Simulation summary

crystal & space group & case & functional & remark & calculated direct gap E$_g$,dir [eV] & experimental value \\
\hline
ordered In$_{0.5}$Ga$_{0.5}$S$_{0.5}$Se$_{0.5}$ & P$\bar{6}$m2, No. 187 & under 6 GPa pressure & r2SCAN0 & - & 2.786 & - \\
SrLaGaO4 & I4mm & - & GW (G0W0@PBE) & - & 5.444 & - \\
ordered In$_{0.5}$Ga$_{0.375}$Al$_{0.125}$N & P3m1, No. 156 & under biaxial strain of -1.5% in the (11$\bar{2}$0) plane & r²SCAN & - & 0.295 & - \\
cubic perovskite BaZrO$_3$ & - & initial space group: Pm-3m & GGA-PBE & - & 3.375 & smallest direct gap 5.3 eV (cubic perovskite, Γ-Γ) \\
BaSrTi2O6 & Amm2 & at 8 GPa & GGA-PBEsol & - & 2.061 & BaSrTi2O6 (alloy, Pm-3m): smallest direct gap 3.96 eV (film, optical transmittance) \\
ordered Sn$_{0.25}$Si$_{0.75}$O$_2$ & P3, No. 143 & - & r²SCAN & - & 4.124 & - \\
MgCdZnO$_3$ & Imm2, No. 44 & +3% [100] uniaxial strain & GW (G0W0@PBE) & - & 1.743 & - \\
Cs$_4$HgP$_2$ & R$\bar{3}$m, No. 166 & - & PBE0@PBE & - & 2.508 & - \\
trigonal Se & P3$_2$21, No. 154 & +3% [11$\bar{2}$0] uniaxial strain, lateral dimensions fixed & HSE06@PBE & - & 1.133 & unstrained Se (P3221): smallest direct gap 1.95 eV (at an unstated temperature) \\
InGa$_5$P$_6$ & Cm, No. 8 & - & GGA-PBE & - & 1.046 & - \\
ordered Rb$_{0.5}$K$_{0.5}$Cl & P4/mmm, No. 123 & +1.5% [100] uniaxial strain & GW (G0W0@PBE) & - & 7.639 & - \\
ordered Hf$_{0.5}$Zr$_{0.5}$SSe & - & 2D form & GGA-PBE & - & 0.843 & - \\
Sc$_2$SeTe$_2$ & - & 2D form, uniaxial strain ε$_{yy}$ = +1%, y in-plane and ⊥ shortest lattice vector & r²SCAN & - & 1.397 & - \\
tetragonal TlInTe$_2$ & I4/mcm, No. 140 & - & LDA & - & 0.623 & - \\
ordered BiSbSe$_{1.5}$Te$_{1.5}$ & Pm, No. 6 & - & HSE & - & 0.442 & - \\
β-CuCl & - & under biaxial strain of +0.5% in the (0001) plane & GGA-PBE & - & 0.530 & unstrained CuCl (sphalerite, F-43m): band gap 3.4 eV (4.2 K, direct) \\
B1 YN & - & - & HSE & - & 1.584 & smallest direct gap 1.45 eV (powder, optical absorption edge) \\
Rb$_2$VNbO$_6$ & Fm$\bar{3}$m, No. 225 & cell parameters taken from Rb$_2$TaNbO$_6$ & r²SCAN & - & 0.734 & - \\
AlB$_2$N$_3$ & Cm, No. 8 & under 6 GPa pressure & LDA & - & 3.299 & - \\
CsPbBr$_3$ & Pm$\bar{3}$m, No. 221 & cell parameters taken from CsPbI$_3$ & PBE0@PBE & - & 3.620 & - \\
ordered Sc$_{0.4}$In$_{0.2}$Al$_{0.4}$N & C2/m, No. 12 & - & GGA-PBEsol & - & 1.937 & - \\
K$_2$As$_2$SnS$_6$ & P$\bar{3}$, No. 147 & cell parameters taken from Tl$_2$As$_2$SnS$_6$ & r²SCAN & - & 2.011 & - \\
ordered Si$_{2.5}$Ge$_{0.5}$N$_4$ & Cc, No. 9 & - & LDA & - & 4.583 & - \\
ordered Ge$_{0.5}$Si$_{0.5}$O$_2$ & Cmmm, No. 65 & - & PW91+U & - & 2.732 & - \\
hexagonal GeSb$_4$Te$_7$ & - & under biaxial strain of -0.5% in the (0001) plane & HSE06@PBE & doubtful: the step to a band edge, which was taken from another method's bands, may not hold here & 0.260 & - \\
ordered WSe$_{1.5}$S$_{0.5}$ & Cm, No. 8 & - & GW (G0W0@PBE) & - & 1.694 & - \\
Sn$_3$N$_4$ & P31c, No. 159 & - & GGA-PBEsol & - & 0.314 & Sn3N4 (γ, spinel, Fd-3m): band gap 1.6 eV (direct, approximate) \\
2H-AgAlO$_2$ & - & - & LDA & - & 2.642 & - \\
bulk Janus 3R-MoSSe & - & +3% [11$\bar{2}$0] uniaxial strain, lateral dimensions fixed & HSE06@PBE & - & 1.961 & - \\
ordered Ge$_{0.75}$Si$_{0.25}$ & P$\bar{3}$m1, No. 164 & - & RPBE & doubtful: the gap is so narrow that the bands may be crossed or inverted & 0.108 & - \\
LiBiCl$_4$ & C2/m, No. 12 & - & PBE+D4 & - & 3.056 & - \\
Sr2AlBiO6 & Fm-3m & at 6 GPa & SCAN & - & 1.090 & - \\